Relaxed structures from a DFT study of interstitial Fe in LiTaO3 (R3c)

They can include metastable forms and reference structures, such as a clean host or a free molecule. Learned potentials proposed many of the starting structures, and made any amorphous part.

A periodic cell (FeLi38O114Ta38, charge +2, atomic moments summing to 3.9 μB), relaxed in r2SCAN with forces of up to 0.12 eV/Å left:
191
Lattice="7.706 10.3812 4.6005 12.8434 -1.483 -4.6005 -5.1374 11.8642 -4.6005" pbc="T T T"
Li 7.705 10.368 -9.175
O 8.352 8.937 -7.526
O 6.149 10.529 -7.522
O 8.63 11.651 -7.527
Li 5.138 8.888 -6.885
Li 10.27 8.883 -6.877
Li 7.708 13.34 -6.874
Ta 10.266 5.924 -6.177
Ta 2.57 10.334 -6.214
Ta 7.72 10.377 -6.187
Ta 10.287 14.823 -6.188
O 1.889 11.902 -5.276
O 4.147 13.474 -5.265
O 12.201 3.007 -5.227
O 9.262 4.605 -5.22
O 6.783 5.725 -5.224
O 11.924 5.707 -5.236
O 4.495 7.463 -5.23
O 9.638 7.462 -5.227
O 1.558 9.042 -5.232
O 6.708 9.057 -5.221
O 11.858 9.057 -5.225
O -0.926 10.158 -5.216
O 4.209 10.171 -5.234
O 9.367 10.169 -5.233
O 7.067 11.905 -5.225
O 12.175 11.916 -5.225
O 9.273 13.503 -5.222
O 6.784 14.619 -5.229
O 11.943 14.61 -5.236
O 9.631 16.345 -5.224
O 11.836 17.957 -5.231
Li 10.276 2.967 -4.572
Li 2.566 7.409 -4.603
Li 7.713 7.41 -4.572
Li 12.839 7.396 -4.591
Li 5.146 11.835 -4.614
Li -0.02 11.853 -4.612
Li 10.263 11.861 -4.555
Li 7.704 16.308 -4.575
Li 12.833 16.314 -4.571
Ta 2.542 13.362 -4.083
Ta 10.284 -0.016 -3.874
Ta 12.842 4.438 -3.883
Ta 7.701 4.465 -3.872
Ta -0.021 8.85 -3.904
Ta 5.156 8.89 -3.909
Ta 10.271 8.892 -3.879
Ta 7.719 13.34 -3.901
Ta 12.845 13.348 -3.874
Ta -2.587 13.358 -3.909
Ta 10.263 17.773 -3.9
Ta 15.411 17.79 -3.876
O 8.628 -0.227 -2.933
O 5.761 1.526 -2.933
O 10.927 1.525 -2.929
O 3.557 3.121 -2.936
O 8.708 3.131 -2.926
O 13.845 3.123 -2.919
O 11.19 4.243 -2.928
O 6.045 4.25 -2.931
O 3.216 5.981 -2.934
O 8.346 5.991 -2.92
O 13.487 5.981 -2.944
O 1.002 7.56 -2.925
O 6.133 7.581 -2.92
O 11.275 7.571 -2.928
O -1.651 8.678 -2.926
O 3.479 8.704 -2.946
O 8.625 8.692 -2.928
O 13.76 8.7 -2.942
O 0.667 10.396 -2.916
O 5.755 10.449 -2.936
O 10.915 10.43 -2.928
O 16.044 10.428 -2.9
O -1.553 12.019 -2.944
O 3.507 12.048 -2.908
O 8.703 12.023 -2.923
O 13.854 12.03 -2.898
O 0.972 13.125 -2.923
O 11.208 13.134 -2.923
O 16.334 13.118 -2.893
O 6.042 13.153 -2.931
O 3.167 14.806 -2.912
O -1.927 14.87 -2.932
O 8.347 14.868 -2.927
O 13.5 14.875 -2.935
O 0.993 16.462 -2.924
O 6.138 16.464 -2.934
O 11.281 16.469 -2.932
O 16.413 16.463 -2.924
O 3.484 17.554 -2.931
O 8.622 17.571 -2.926
O 13.762 17.586 -2.926
O 10.912 19.316 -2.935
Li 7.699 1.471 -2.373
Li -0.02 5.918 -2.271
Li 5.142 5.932 -2.274
Li 10.268 5.936 -2.272
Li 15.408 5.926 -2.336
Li 7.706 10.372 -2.274
Li 12.837 10.388 -2.278
Li -0.002 14.835 -2.312
Li 5.114 14.848 -2.311
Li 10.277 14.825 -2.279
Li 15.414 14.821 -2.281
Li 7.698 19.261 -2.28
Fe 2.551 10.387 -2.166
Ta -0.015 2.957 -1.591
Ta 5.087 2.978 -1.626
Ta 10.293 2.977 -1.61
Ta 2.57 7.353 -1.595
Ta 7.702 7.421 -1.578
Ta 12.838 7.408 -1.588
Ta 17.985 7.409 -1.578
Ta 10.274 11.848 -1.58
Ta -0.071 11.893 -1.601
Ta 5.201 11.897 -1.601
Li 2.559 13.378 -1.565
Ta 2.561 16.321 -1.59
Ta 7.692 16.287 -1.598
Ta 12.844 16.309 -1.586
Ta 5.134 20.743 -1.574
Ta 15.406 11.864 -1.493
O 6.787 2.788 -0.677
O 1.92 8.954 -0.665
O 4.127 10.544 -0.673
O 1.669 11.755 -0.654
O 1.925 0.037 -0.624
O 4.135 1.643 -0.629
O 1.645 2.751 -0.631
O 4.485 4.499 -0.634
O 9.626 4.481 -0.625
O 1.571 6.072 -0.618
O 6.695 6.099 -0.622
O 11.833 6.086 -0.632
O 4.209 7.211 -0.625
O 9.345 7.203 -0.619
O 14.483 7.199 -0.631
O 12.195 8.939 -0.633
O 17.341 8.945 -0.629
O 7.058 8.963 -0.635
O 9.266 10.539 -0.62
O 14.413 10.52 -0.596
O 19.545 10.534 -0.627
O 11.918 11.644 -0.625
O 6.788 11.681 -0.614
O 17.064 11.667 -0.593
O 4.383 13.376 -0.636
O 9.63 13.394 -0.63
O 14.746 13.393 -0.594
O 1.617 14.899 -0.636
O 6.679 14.965 -0.639
O 11.834 14.99 -0.63
O 4.207 16.089 -0.634
O 9.342 16.101 -0.627
O 1.91 17.821 -0.62
O 7.051 17.825 -0.627
O 4.123 19.42 -0.628
O 1.646 20.544 -0.627
Li 2.569 4.435 0.042
Li 7.703 4.465 0.022
Li 5.134 8.9 0.011
Li 10.271 8.889 0.03
Li 15.415 8.877 0.024
Li 12.826 13.342 0.022
Li 7.713 13.351 0.043
Li 5.121 17.779 0.03
Li 2.567 13.361 0.482
Ta 5.137 5.929 0.717
Ta 10.275 5.925 0.707
Ta 2.567 10.39 0.736
Ta 7.711 10.362 0.734
Ta 12.824 10.361 0.726
Ta 5.126 14.827 0.716
Ta 10.251 14.829 0.69
O 3.484 5.718 1.671
O 10.91 7.449 1.677
O 5.774 7.459 1.674
O 8.7 9.042 1.683
O 13.834 9.039 1.671
O 3.563 9.068 1.659
O 6.05 10.173 1.667
O 11.18 10.157 1.679
O 8.348 11.904 1.677
O 6.133 13.495 1.663
O 8.621 14.621 1.67
O 5.764 16.345 1.669
Li 7.7 7.398 2.33
Li 10.263 11.847 2.321
Li 5.14 11.858 2.321

A periodic cell (FeLi38O114Ta38, charge +4, atomic moments summing to 2 μB), relaxed in r2SCAN with forces of up to 0.10 eV/Å left:
191
Lattice="7.706 10.3812 4.6005 12.8434 -1.483 -4.6005 -5.1374 11.8642 -4.6005" pbc="T T T"
Li 7.715 10.384 -9.168
O 8.351 8.952 -7.54
O 6.154 10.552 -7.537
O 8.648 11.677 -7.523
Li 5.142 8.906 -6.921
Li 10.26 8.889 -6.888
Li 7.686 13.348 -6.873
Ta 10.289 5.916 -6.191
Ta 2.565 10.419 -6.184
Ta 7.743 10.415 -6.216
Ta 10.234 14.812 -6.171
O 12.255 3.04 -5.251
O 11.916 14.638 -5.267
O 9.293 4.597 -5.222
O 6.808 5.72 -5.223
O 11.956 5.717 -5.232
O 9.646 7.447 -5.224
O 4.514 7.463 -5.237
O 11.836 9.049 -5.244
O 1.556 9.075 -5.238
O 6.731 9.06 -5.235
O -0.934 10.197 -5.236
O 4.221 10.186 -5.239
O 9.368 10.157 -5.233
O 1.92 11.934 -5.224
O 7.076 11.912 -5.23
O 12.204 11.905 -5.235
O 4.135 13.506 -5.222
O 9.284 13.514 -5.226
O 6.793 14.607 -5.238
O 9.644 16.363 -5.2
O 11.836 17.965 -5.2
Li 2.57 7.415 -5.143
Li 10.264 2.93 -4.646
Li 7.737 7.395 -4.602
Li 12.797 7.42 -4.612
Li 0.003 11.899 -4.603
Li 5.135 11.873 -4.579
Li 10.276 11.856 -4.568
Li 7.708 16.312 -4.584
Li 12.844 16.315 -4.583
Ta 5.23 8.928 -3.969
Ta -0.071 8.962 -3.969
Ta 10.27 -0.001 -3.894
Ta 7.734 4.441 -3.884
Ta 12.775 4.379 -3.92
Ta 10.298 8.871 -3.912
Ta 7.684 13.343 -3.868
Ta -2.556 13.38 -3.912
Ta 2.563 13.373 -3.885
Ta 12.845 13.355 -3.895
Ta 15.428 17.779 -3.867
Ta 10.275 17.795 -3.806
O 10.917 1.541 -2.952
O 3.3 5.95 -2.973
O 13.761 5.944 -3.028
O 0.935 7.516 -2.972
O 11.338 7.538 -2.971
O 3.474 8.781 -2.971
O 13.861 12.023 -2.954
O -1.919 14.948 -2.972
O 3.483 17.579 -2.955
O 8.627 -0.208 -2.938
O 5.787 1.536 -2.914
O 3.581 3.126 -2.936
O 8.728 3.126 -2.923
O 13.845 3.13 -2.934
O 6.078 4.229 -2.931
O 11.219 4.284 -2.9
O 8.344 5.984 -2.922
O 6.116 7.586 -2.922
O -1.65 8.685 -2.936
O 8.633 8.686 -2.939
O 13.771 8.692 -2.934
O 0.648 10.402 -2.924
O 5.779 10.436 -2.936
O 10.928 10.402 -2.924
O 16.08 10.395 -2.908
O -1.562 12.031 -2.939
O 3.575 12.047 -2.93
O 8.717 12.022 -2.939
O 0.923 13.131 -2.921
O 6.052 13.142 -2.914
O 11.2 13.125 -2.936
O 16.325 13.124 -2.926
O 3.205 14.897 -2.928
O 8.343 14.879 -2.931
O 13.489 14.88 -2.938
O 0.962 16.471 -2.905
O 6.144 16.473 -2.937
O 11.269 16.469 -2.884
O 16.419 16.467 -2.914
O 8.63 17.601 -2.883
O 13.77 17.583 -2.93
O 10.928 19.321 -2.885
Li -0.082 5.873 -2.387
Li 5.227 5.887 -2.39
Li 2.564 10.481 -2.389
Li 7.714 1.491 -2.277
Li 10.279 5.945 -2.256
Li 7.707 10.398 -2.289
Li 12.856 10.398 -2.274
Li -0.012 14.826 -2.258
Li 5.127 14.832 -2.279
Li 10.28 14.823 -2.323
Li 15.419 14.819 -2.276
Li 7.699 19.28 -2.318
Ta 2.57 7.414 -2.042
Li 15.42 5.934 -1.774
Ta 0.021 2.919 -1.626
Ta 10.269 2.944 -1.573
Ta 5.147 2.986 -1.591
Ta 18.018 7.388 -1.569
Ta 7.738 7.452 -1.626
Ta 12.851 7.459 -1.57
Ta 10.288 11.816 -1.616
Ta -0.047 11.871 -1.626
Ta 5.117 11.861 -1.59
Ta 15.396 11.88 -1.57
Ta 2.593 16.318 -1.568
Ta 7.677 16.289 -1.582
Ta 12.88 16.298 -1.582
Ta 5.091 20.775 -1.616
O 11.859 6.093 -0.665
O 17.33 8.932 -0.666
O 1.935 0.068 -0.633
O 4.142 1.665 -0.623
O 1.66 2.76 -0.644
O 6.785 2.783 -0.619
O 4.485 4.531 -0.634
O 9.648 4.498 -0.64
O 6.655 6.129 -0.647
O 9.347 7.209 -0.635
O 14.489 7.198 -0.6
O 12.202 8.933 -0.626
O 7.059 8.956 -0.644
O 4.112 10.516 -0.633
O 9.252 10.538 -0.631
O 14.393 10.542 -0.637
O 19.553 10.549 -0.634
O 1.642 11.595 -0.649
O 11.918 11.647 -0.631
O 17.054 11.643 -0.641
O 6.764 11.653 -0.623
O 4.474 13.384 -0.62
O 9.62 13.371 -0.636
O 14.768 13.396 -0.622
O 1.56 15.003 -0.638
O 6.69 14.973 -0.622
O 11.851 14.981 -0.638
O 4.221 16.108 -0.622
O 9.346 16.089 -0.637
O 7.051 17.841 -0.639
O 1.936 17.859 -0.637
O 4.13 19.45 -0.629
O 1.638 20.562 -0.626
O 1.714 6.183 -0.543
O 4.063 7.29 -0.542
O 1.931 8.772 -0.542
Li 2.591 4.406 -0.013
Li 7.748 4.453 0.008
Li 5.166 8.935 -0.01
Li 10.269 8.901 0.032
Li 15.413 8.897 0.019
Li 7.677 13.33 -0.002
Li 12.854 13.345 0.022
Li 2.546 13.377 0.009
Li 5.133 17.789 0.021
Fe 2.569 7.415 0.575
Ta 10.256 14.735 0.631
Ta 5.233 5.907 0.68
Ta 10.281 5.927 0.705
Ta 7.671 10.373 0.688
Ta 12.851 10.403 0.732
Ta 2.544 10.475 0.68
Ta 5.119 14.811 0.715
O 3.386 5.979 1.573
O 3.406 8.84 1.574
O 5.997 10.143 1.629
O 5.781 7.459 1.666
O 10.904 7.469 1.664
O 8.682 9.066 1.679
O 13.852 9.067 1.67
O 11.192 10.171 1.661
O 8.343 11.911 1.661
O 6.148 13.513 1.682
O 8.651 14.639 1.677
O 5.762 16.351 1.672
Li 7.716 7.395 2.327
Li 5.146 11.856 2.345
Li 10.291 11.854 2.312

A periodic cell (FeLi38O114Ta38, atomic moments summing to 2.1 μB), relaxed in r2SCAN:
191
Lattice="7.706 10.3812 4.6005 12.8434 -1.483 -4.6005 -5.1374 11.8642 -4.6005" pbc="T T T"
Li 7.707 10.373 -9.165
O 8.355 8.945 -7.524
O 6.143 10.534 -7.526
O 8.628 11.66 -7.522
Li 5.156 8.893 -6.865
Li 10.275 8.9 -6.863
Li 7.705 13.344 -6.86
Ta 10.295 5.921 -6.176
Ta 2.575 10.397 -6.168
Ta 7.717 10.39 -6.189
Ta 10.27 14.826 -6.169
O 12.184 2.994 -5.227
O 9.288 4.608 -5.217
O 6.802 5.722 -5.222
O 11.953 5.73 -5.224
O 4.508 7.459 -5.229
O 9.647 7.457 -5.221
O 1.566 9.065 -5.223
O 6.714 9.054 -5.233
O 11.838 9.075 -5.23
O -0.921 10.18 -5.237
O 4.23 10.188 -5.225
O 9.355 10.173 -5.221
O 1.926 11.923 -5.223
O 7.065 11.91 -5.221
O 12.193 11.923 -5.231
O 4.141 13.526 -5.225
O 9.277 13.503 -5.209
O 6.796 14.614 -5.216
O 11.928 14.632 -5.228
O 9.643 16.364 -5.184
O 11.833 17.964 -5.183
Li 2.577 7.408 -4.694
Li 10.288 2.964 -4.556
Li 7.723 7.408 -4.57
Li 12.805 7.449 -4.595
Li 0.002 11.873 -4.569
Li 5.141 11.882 -4.571
Li 10.276 11.86 -4.563
Li 7.705 16.305 -4.586
Li 12.854 16.314 -4.57
Ta 10.276 -0.006 -3.883
Ta 7.713 4.433 -3.883
Ta 12.921 4.432 -3.933
Ta -0.028 8.921 -3.904
Ta 5.172 8.908 -3.9
Ta 10.283 8.892 -3.884
Ta -2.566 13.349 -3.883
Ta 7.704 13.344 -3.871
Ta 12.844 13.346 -3.883
Ta 2.59 13.359 -3.891
Ta 15.418 17.787 -3.87
Ta 10.275 17.793 -3.791
O 3.249 5.956 -2.976
O 0.952 7.554 -2.957
O 3.499 8.732 -2.96
O 8.625 -0.212 -2.927
O 5.788 1.532 -2.918
O 10.922 1.515 -2.922
O 3.573 3.111 -2.924
O 8.722 3.122 -2.926
O 13.85 3.104 -2.908
O 6.063 4.241 -2.922
O 11.241 4.229 -2.914
O 8.36 5.974 -2.928
O 13.55 6.018 -2.905
O 6.15 7.577 -2.929
O 11.29 7.573 -2.922
O -1.658 8.699 -2.927
O 8.634 8.69 -2.928
O 13.756 8.706 -2.905
O 0.638 10.434 -2.934
O 5.796 10.433 -2.924
O 10.928 10.425 -2.923
O 16.042 10.409 -2.92
O -1.566 12.024 -2.927
O 3.576 12.024 -2.923
O 8.71 12.016 -2.921
O 13.842 12.026 -2.921
O 0.93 13.146 -2.93
O 6.059 13.139 -2.914
O 11.196 13.136 -2.926
O 16.327 13.135 -2.924
O -1.925 14.882 -2.925
O 3.216 14.887 -2.925
O 8.346 14.88 -2.918
O 13.493 14.879 -2.927
O 0.996 16.495 -2.917
O 6.142 16.469 -2.924
O 11.268 16.453 -2.884
O 16.422 16.47 -2.912
O 3.495 17.594 -2.922
O 8.62 17.608 -2.883
O 13.765 17.579 -2.921
O 10.943 19.321 -2.882
Li 7.719 1.488 -2.265
Li 0.004 5.891 -2.285
Li 5.149 5.945 -2.277
Li 10.3 5.915 -2.282
Li 2.555 10.391 -2.274
Li 7.712 10.375 -2.263
Li 12.846 10.385 -2.257
Li 0.003 14.842 -2.279
Li 5.131 14.828 -2.265
Li 10.268 14.811 -2.264
Li 15.419 14.821 -2.264
Li 7.697 19.29 -2.265
Li 15.415 5.964 -1.792
Ta 2.556 7.415 -1.773
Ta -0.016 2.954 -1.586
Ta 5.142 2.969 -1.58
Ta 10.309 2.992 -1.605
Ta 7.724 7.404 -1.588
Ta 12.845 7.422 -1.564
Ta 17.985 7.407 -1.573
Ta 10.281 11.847 -1.587
Ta 15.419 11.84 -1.591
Ta 0.005 11.882 -1.59
Ta 5.13 11.857 -1.578
Ta 2.549 16.317 -1.592
Ta 7.689 16.303 -1.569
Ta 12.861 16.296 -1.568
Ta 5.121 20.761 -1.59
O 1.583 5.935 -0.723
O 4.272 7.229 -0.672
O 1.853 9.008 -0.683
O 1.924 0.041 -0.619
O 4.135 1.646 -0.62
O 1.638 2.736 -0.632
O 6.786 2.766 -0.621
O 4.488 4.495 -0.619
O 9.637 4.505 -0.628
O 6.723 6.084 -0.621
O 11.85 6.087 -0.623
O 9.368 7.211 -0.626
O 14.488 7.204 -0.573
O 7.075 8.939 -0.632
O 17.325 8.939 -0.634
O 12.196 8.952 -0.612
O 4.137 10.529 -0.615
O 9.274 10.536 -0.619
O 14.404 10.539 -0.615
O 19.542 10.52 -0.629
O 6.782 11.65 -0.621
O 17.065 11.65 -0.625
O 1.647 11.681 -0.621
O 11.924 11.656 -0.619
O 4.489 13.388 -0.621
O 9.628 13.387 -0.639
O 14.783 13.388 -0.624
O 1.563 14.988 -0.625
O 6.696 14.979 -0.619
O 11.852 14.969 -0.627
O 4.207 16.099 -0.622
O 9.347 16.095 -0.628
O 1.93 17.849 -0.618
O 7.045 17.844 -0.627
O 4.135 19.437 -0.62
O 1.644 20.552 -0.616
Li 2.583 4.377 -0.005
Li 7.711 4.449 0.038
Li 5.167 8.911 0
Li 10.277 8.897 0.038
Li 15.407 8.905 0.03
Li 2.568 13.346 0.04
Li 7.702 13.336 0.032
Li 12.859 13.335 0.032
Li 5.126 17.786 0.034
Fe 2.49 7.352 0.554
Ta 10.274 5.929 0.718
Ta 5.134 5.967 0.682
Ta 2.533 10.356 0.688
Ta 7.697 10.375 0.714
Ta 12.844 10.381 0.729
Ta 5.123 14.829 0.716
Ta 10.271 14.794 0.7
O 3.439 5.755 1.676
O 5.788 7.462 1.687
O 10.919 7.465 1.674
O 3.542 8.976 1.672
O 8.701 9.051 1.68
O 13.853 9.059 1.684
O 6.043 10.16 1.669
O 11.192 10.177 1.68
O 8.345 11.899 1.673
O 6.131 13.5 1.674
O 8.624 14.599 1.658
O 5.782 16.356 1.678
Li 7.704 7.407 2.341
Li 5.123 11.85 2.324
Li 10.268 11.859 2.338

A periodic cell (FeLi38O114Ta38, charge +1, atomic moments summing to 3 μB), relaxed in r2SCAN with forces of up to 0.11 eV/Å left:
191
Lattice="7.706 10.3812 4.6005 12.8434 -1.483 -4.6005 -5.1374 11.8642 -4.6005" pbc="T T T"
Li 7.705 10.375 -9.171
O 8.356 8.942 -7.522
O 6.151 10.529 -7.512
O 8.628 11.656 -7.522
Li 5.138 8.887 -6.878
Li 10.283 8.896 -6.875
Li 7.715 13.344 -6.868
Ta 10.264 5.93 -6.177
Ta 2.569 10.338 -6.209
Ta 7.723 10.376 -6.182
Ta 10.288 14.825 -6.184
O 1.892 11.902 -5.27
O 4.154 13.481 -5.257
O 12.195 3.011 -5.225
O 9.261 4.613 -5.217
O 6.784 5.727 -5.223
O 11.915 5.715 -5.23
O 4.499 7.462 -5.232
O 9.638 7.47 -5.228
O 1.562 9.037 -5.236
O 11.881 9.046 -5.212
O 6.711 9.062 -5.216
O -0.934 10.153 -5.24
O 4.211 10.177 -5.234
O 9.375 10.169 -5.233
O 7.069 11.906 -5.22
O 12.205 11.916 -5.225
O 9.275 13.506 -5.219
O 6.785 14.622 -5.22
O 11.942 14.617 -5.234
O 9.626 16.347 -5.216
O 11.838 17.955 -5.218
Li 10.28 2.98 -4.564
Li 2.572 7.403 -4.584
Li 7.711 7.416 -4.569
Li -0.025 11.837 -4.583
Li 5.156 11.842 -4.595
Li 10.288 11.859 -4.574
Li 7.701 16.312 -4.573
Li 12.837 16.306 -4.562
Li 12.815 7.386 -4.53
Ta 2.563 13.348 -4.067
Ta 10.288 -0.011 -3.863
Ta 12.863 4.448 -3.893
Ta 7.699 4.466 -3.867
Ta -0.026 8.852 -3.919
Ta 5.138 8.894 -3.906
Ta 10.276 8.9 -3.876
Ta 7.711 13.335 -3.891
Ta 12.839 13.322 -3.889
Ta -2.571 13.351 -3.883
Ta 10.263 17.773 -3.895
Ta 15.406 17.797 -3.876
O 0.616 10.435 -2.995
O 8.629 -0.22 -2.924
O 5.763 1.531 -2.923
O 10.935 1.525 -2.914
O 3.56 3.122 -2.928
O 8.709 3.135 -2.922
O 13.847 3.126 -2.918
O 11.195 4.241 -2.927
O 6.045 4.257 -2.919
O 3.202 5.973 -2.918
O 8.346 5.998 -2.918
O 13.481 5.987 -2.928
O 0.989 7.554 -2.931
O 6.132 7.59 -2.921
O 11.278 7.572 -2.926
O -1.655 8.683 -2.931
O 3.479 8.69 -2.948
O 8.63 8.696 -2.924
O 13.754 8.716 -2.906
O 5.756 10.448 -2.934
O 10.92 10.43 -2.924
O 16.061 10.439 -2.855
O -1.551 12.049 -2.907
O 8.705 12.019 -2.924
O 13.859 12.045 -2.874
O 3.509 12.058 -2.899
O 0.992 13.126 -2.904
O 6.046 13.144 -2.926
O 11.203 13.132 -2.924
O 16.341 13.129 -2.884
O 3.172 14.814 -2.908
O -1.926 14.886 -2.931
O 8.349 14.867 -2.921
O 13.487 14.876 -2.938
O 0.99 16.469 -2.923
O 6.135 16.462 -2.933
O 11.273 16.469 -2.923
O 16.41 16.468 -2.925
O 3.481 17.56 -2.93
O 8.617 17.575 -2.926
O 13.76 17.589 -2.924
O 10.912 19.319 -2.932
Li 7.7 1.479 -2.373
Li -0.014 5.92 -2.263
Li 5.126 5.944 -2.268
Li 10.272 5.94 -2.275
Li 15.408 5.948 -2.328
Li 7.705 10.376 -2.272
Li 12.84 10.395 -2.258
Li -0.011 14.812 -2.291
Li 5.125 14.839 -2.302
Li 10.279 14.82 -2.27
Li 15.407 14.824 -2.275
Li 7.69 19.264 -2.288
Fe 2.424 10.395 -2.024
Ta -0.009 2.962 -1.58
Ta 5.095 2.977 -1.608
Ta 10.299 2.988 -1.608
Ta 2.555 7.424 -1.602
Ta 7.696 7.426 -1.578
Ta 12.841 7.423 -1.578
Ta 17.972 7.418 -1.574
Ta 0.007 11.842 -1.593
Ta 5.171 11.869 -1.596
Ta 10.272 11.857 -1.575
Ta 2.561 16.326 -1.59
Ta 7.693 16.287 -1.599
Ta 12.847 16.297 -1.591
Ta 5.121 20.751 -1.577
Ta 15.415 11.862 -1.486
Li 2.572 13.394 -1.545
O 6.787 2.784 -0.66
O 1.927 0.041 -0.61
O 4.14 1.645 -0.616
O 1.645 2.756 -0.627
O 4.484 4.502 -0.627
O 9.622 4.486 -0.622
O 1.561 6.087 -0.625
O 6.69 6.105 -0.621
O 11.83 6.091 -0.626
O 4.192 7.221 -0.624
O 9.342 7.205 -0.618
O 14.481 7.206 -0.618
O 1.871 8.933 -0.567
O 12.184 8.945 -0.613
O 17.343 8.95 -0.611
O 7.052 8.967 -0.633
O 4.149 10.534 -0.628
O 9.262 10.541 -0.621
O 14.41 10.529 -0.581
O 19.543 10.537 -0.622
O 11.919 11.648 -0.62
O 6.78 11.683 -0.616
O 17.07 11.68 -0.572
O 4.391 13.377 -0.631
O 9.627 13.393 -0.628
O 14.748 13.4 -0.584
O 1.627 14.915 -0.626
O 6.678 14.968 -0.639
O 11.832 14.991 -0.622
O 4.207 16.096 -0.631
O 9.338 16.102 -0.625
O 1.911 17.828 -0.618
O 7.041 17.826 -0.635
O 4.119 19.422 -0.63
O 1.647 20.548 -0.622
O 1.707 11.854 -0.55
Li 2.563 4.45 0.033
Li 7.697 4.469 0.026
Li 5.133 8.895 0.044
Li 10.262 8.894 0.034
Li 15.415 8.885 0.032
Li 12.826 13.345 0.028
Li 7.709 13.352 0.044
Li 5.114 17.783 0.031
Li 2.577 13.355 0.501
Ta 5.128 5.938 0.719
Ta 10.276 5.928 0.708
Ta 2.558 10.414 0.739
Ta 7.702 10.375 0.731
Ta 12.819 10.37 0.737
Ta 5.126 14.827 0.72
Ta 10.255 14.839 0.708
O 3.48 5.733 1.678
O 5.772 7.468 1.674
O 10.902 7.455 1.674
O 8.696 9.049 1.678
O 13.831 9.044 1.68
O 3.57 9.084 1.686
O 6.054 10.178 1.678
O 11.172 10.171 1.686
O 8.348 11.91 1.679
O 6.132 13.499 1.665
O 8.615 14.619 1.67
O 5.768 16.35 1.67
Li 7.695 7.407 2.331
Li 5.138 11.862 2.339
Li 10.258 11.857 2.336
